We ran r2SCAN on Ho2Ge2O7 [P41212] and found that its volume is 12.9 Å³/atom.
We ran r2SCAN on monoclinic AgF4Na2 [P21/c] and found that its volume is 13.4 Å³/atom.
We ran r2SCAN+rVV10 on Pr6SiP4 [Cmcm] and found that its volume is 27.7 Å³/atom.
When rhombohedral Ca2MgPt3 [R-3m] is calculated with r2SCAN, the volume is 19.1 Å³/atom.
When Sc3Hf5N8 [R-3m] is calculated with PBEsol, the volume is 11.3 Å³/atom.
We ran r2SCAN on orthorhombic CrO3 [Ama2] and found that its volume is 14.7 Å³/atom. Experimentally, it has a volume of 14.71 Å³/atom (diffraction).
When orthorhombic Ga3LaO7Sr [Cmm2] is calculated with r2SCAN, the volume is 14.4 Å³/atom.
When tetragonal GaInMgTe4 [I-4] is calculated with r2SCAN, the volume is 34.2 Å³/atom.